PBE gives Co<sub>8</sub>MoNbTa<sub>2</sub> [P3m1] a magnetization M of 0.47 μ_B/atom.

PBEsol predicts that Co<sub>2</sub>Hf [Fd-3m] has a volume per atom of 12.9 Å^3/atom. Experiment gives Co2Hf (Fd-3m) a volume of 13.68 Å³/atom (diffraction).

PBE predicts that Ti<sub>3</sub>HfO<sub>8</sub> [P2/m] (remark: doubtful) has an electron effective mass m* of 0.88 m0.

PBEsol predicts that AlScLa<sub>2</sub>O<sub>6</sub> [I4/m] (+3% biaxial strain in the (001) plane, other dimensions held) has an electron effective mass m* of 0.75 m0.

LDA gives MoLiPO<sub>5</sub> [Pnma] (-0.5% biaxial strain in the (100) plane) a volume per atom of 10.7 Å^3/atom.

WC gives CsVMo2O8 [P-3m1] a largest atomic spin magnetic moment of 1.540 μ_B.

PBEsol gives MoZrO<sub>5</sub> [I4mm] (at 5 GPa) a volume per atom of 18.5 Å^3/atom.

PBE gives CuFeRe<sub>2</sub> [Pmm2] (-2.4% uniaxial strain along [001]) a volume per atom of 13.3 Å^3/atom.

rigid-ion Morse (force field) predicts that GeSi<sub>2</sub>O<sub>6</sub> [C2] (+0.8% uniaxial strain along [001]) has an E(ε) − E(0) of 0.205 meV per atom and a tension-positive uniaxial stress of 0.607 GPa.

PBE0 gives orthorhombic AlYO<sub>3</sub> a calculated smallest direct gap of 8.248 eV.

MACE-MPA-0 (machine-learned potential) gives AlWNb [P-6m2] a lowest ω<sub>opt</sub>(Γ) (< 0 if imaginary) of -150.5 cm⁻¹.

PBEsol predicts that InAl4N5 [R-3m] has a volume per atom of 9.1 Å^3/atom.

PBEsol predicts that cubic perovskite TiPbO<sub>3</sub> (at 10 GPa) has a cell length a of 3.857 Å, a theoretical density of 8.771 g/cm3, an average nearest-neighbor distance ⟨d<sub>NN</sub>⟩ of 2.088 Å, a minimum first-shell coordination distance d<sub>min</sub> of Pb of 2.727 Å, a longest Pb–X distance (X = first-shell neighbor) of 2.727 Å and a volumetric strain of -4.601 %. As measured, TiPbO3 (P4mm) at ambient pressure has a density of 7.9 g/cm³ (single crystal). As measured, TiPbO3 (cubic perovskite, Pm-3m) at ambient pressure has a = 3.96 Å.

PBE gives Pb<sub>2</sub>SnSe<sub>2</sub>Te [P-3m1] (remark: doubtful: the gap is so narrow that the bands may be inverted) an electron effective mass m* of 0.11 m0.

PBEsol predicts that Zn2CdHgSe4 [P-42m] (remark: doubtful: the gap is so narrow that the bands may be crossed or inverted) has a calculated band-gap energy of 0.10 eV.

PBEsol predicts that SiGe [P3m1] (+2.4% uniaxial strain along [11-20]) has a cell length a of 3.927 Å, a c-axis length of 12.81 Å, a theoretical density of 3.851 g/cm3, an average nearest-neighbor distance ⟨d<sub>NN</sub>⟩ of 2.387 Å, a minimum first-shell coordination distance d<sub>min</sub> of Ge of 2.403 Å and a longest Ge–X distance (X = first-shell neighbor) of 2.473 Å.

PBE+D3(BJ) gives Sb<sub>2</sub>S<sub>3</sub> [R-3m] (-1% biaxial strain in the (0001) plane) (remark: doubtful) a c-axis length of 27.49 Å and a strain along the (0001) plane normal of 1.195 %.

MACE-MPA-0 (machine-learned potential) gives CuO [P4/nmm] (remark: doubtful: it includes the strain energy of another functional's geometry) a ΔE (vs. I4/mmm phase) of 13.29 meV per atom.

r2SCAN predicts that BiY<sub>3</sub>O<sub>4</sub>Se<sub>2</sub> [Amm2] (+1% biaxial strain in the (010) plane) has a volume per atom of 18.1 Å^3/atom.

PBEsol predicts that CSi<sub>7</sub> [R3] (+0.8% biaxial strain in the (0001) plane) has a strain along the (0001) plane normal of -0.429 %.

MACE-MPA-0 (machine-learned potential) predicts that RuZrSr<sub>2</sub>O<sub>6</sub> [P4/mmm] (remark: not the ground state) has a volume per atom of 13.8 Å^3/atom.

rev-vdW-DF2 gives MoWO<sub>6</sub> [Pmc2<sub>1</sub>] (+0.5% biaxial strain in the (001) plane) an electron effective mass m* of 0.86 m0.

PBEsol predicts that double perovskite Ba2ScNbO6 [Fm-3m] (+1.6% biaxial strain in the (001) plane, other dimensions held) (remark: without LO-TO splitting) has a maximum zone-center phonon frequency (no LO-TO splitting) of 760 cm⁻¹.

MACE-MPA-0+D3(BJ) (machine-learned potential) predicts that SnMg<sub>2</sub>SiO<sub>6</sub> [R3] (+2.4% uniaxial strain along [0001]) has a volume per atom of 10.3 Å^3/atom.

r2SCAN predicts that ZnCd<sub>2</sub>MgO<sub>4</sub> [Pm] has a volume per atom of 14.0 Å^3/atom.

PBEsol gives rock-salt PbTe [Fm-3m] a volume per atom of 33.4 Å^3/atom. Experimentally, it has a volume of 29.18 Å³/atom (diffraction).

optB88-vdW gives Mo<sub>3</sub>TaS<sub>6</sub>Se<sub>2</sub> [Pm] (+1% biaxial strain in the (001) plane) (remark: doubtful) an average DOS within approximately ±0.4 eV of the Fermi level of 0.246 states/eV per atom.

rev-vdW-DF2 gives SnGe<sub>3</sub>Se<sub>3</sub>Te [Pm] a cell length a of 4.457 Å, a b-axis length of 4.041 Å, a c-axis length of 11.43 Å, a theoretical density of 5.655 g/cm3, an average nearest-neighbor distance ⟨d<sub>NN</sub>⟩ of 2.637 Å and a cell angle beta (conventional cell) of 90.77 deg.

HSE06 gives ZrSnO<sub>3</sub> [R3m] (-0.5% biaxial strain in the (0001) plane) a calculated band-gap energy of 3.69 eV.

PBEsol predicts that GdB12 [Fm-3m] (+2% uniaxial strain along [110]) has an average DOS within approximately ±0.4 eV of the Fermi level of 0.089 states/eV per atom, a spin polarization ratio near the Fermi energy of -18.15 %, a largest atomic spin magnetic moment of 6.720 μ_B, an E(ε) − E(0) of 4.626 meV per atom and a tension-positive uniaxial stress of 9.263 GPa.

SevenNet-0 (machine-learned potential) predicts that AlLa<sub>3</sub>O<sub>6</sub> [R-3] has an elastic stiffness c44 of 33.07 GPa, a Poisson's ratio (Voigt–Reuss–Hill average) of 0.357, an aggregate compressional wave velocity V<sub>P</sub> of 5.386 km s⁻¹, a polycrystalline transverse sound velocity of 2.540 km s⁻¹ and a Debye temperature (elastic) of 341.2 K.

PBE predicts that CuLaOS [P4/nmm] has a lowest ω<sub>opt</sub>(Γ) (< 0 if imaginary) of 61.13 cm⁻¹, an average high-frequency dielectric constant of 7.376 and a long-wavelength index of refraction (isotropic average) of 2.716.